A 2D slab of Al₂SeS in R3m (3 monolayers) was studied in PBE+D3(BJ), where its cleavage energy equals 0.3 J/m^2.
Within GGA-PBE, an Ir₃Nb(111) slab in Pm-3m (9.1 Å slab) is found to have an E_surf of 2.6 J/m^2.
Within GGA-PBE, a TiSc₂SiO₇(010) slab in Cm (4.4 Å slab) is found to have an ionization potential (IP) of 5.3 eV.
A neutral Nb vacancy (site 1 of 2) in TiNb2TaC4 in P2/m (32-atom cell) was studied in r2SCAN+rVV10, where its density of states N(E) averaged over approximately EF ± 0.4 eV equals 0.255 states/eV per atom.
MgYAg in P-62m was studied in r²SCAN, where its density of states N(E) averaged over approximately EF ± 0.2 eV equals 0.809 states/eV per atom.
The (110) surface of TiTaC2 in P4/mmm (4.4 Å film) was studied in LDA (remark: doubtful: it includes the strain energy of another functional's geometry), where its E_surf equals 2.2 J/m^2.
Within HSE06@PBE, a Bi₂Mg₂Ca(0001) slab in P-3m1 (15.2 Å slab) is found to have an electron affinity (EA) of 2.8 eV.
A tin-on-antimony substitution (next to 1 Cd and 3 In) in CdInSrSb₂ in P3m1 (doped with 8.33% tin) was studied in r²SCAN, where its a equals 4.956 Å, its c-axis length equals 7.507 Å, its mean dopant–neighbour distance over the 4 closest atoms equals 2.927 Å and its relative change in volume per atom equals -0.397 %.
an AlIn₂Sb₂As(11-20) slab in P3m1 (6.6 Å slab) was studied in GGA-PBE, where its electron affinity (EA) equals 4.5 eV.
Within r²SCAN, Pb2SnSTe2 in Cm is found to have a computed band-gap energy of 0.6 eV.
W₂Ta in Fmmm was studied in GGA-PBE (remark: doubtful: it includes the strain energy of another functional's geometry), where its E_form equals -0.1 eV per atom.
A 2D slab of 1T-HfS₂ (3 monolayers) was studied in GGA-PBEsol, where its electron affinity (EA) equals 5.3 eV.
a zincblende GaP(110) slab (7.7 Å slab) was studied in HSE06@PBE, where its ionization potential (IP) equals 5.8 eV. Experiment gives the (110) surface of GaP (F-43m) an ionisation energy of 5.95 eV ((110) face).
NbSiC₂ in P3m1 was studied in GGA-PBE, where its a equals 3.218 Å and its c-axis length equals 11.01 Å.
Within GGA-PBE, an oxygen-on-nitrogen substitution (next to 3 Ge) in Ge₃Si₃N₈ in R3 (1/16 substitution) (remark: doubtful) is found to have a net spin magnetic moment per cell of 0.407 μ_B and a highest spin magnetic moment among all atomic sites of 0.026 μ_B.
Within GGA-PBEsol, the (110) surface of Ni in Fm-3m (3.7 Å film) is found to have a density of states N(E) averaged over approximately EF ± 0.2 eV of 1.862 states/eV per atom, a DOS spin polarization near EF of -81.76 % and a highest spin magnetic moment among all atomic sites of 0.790 μ_B.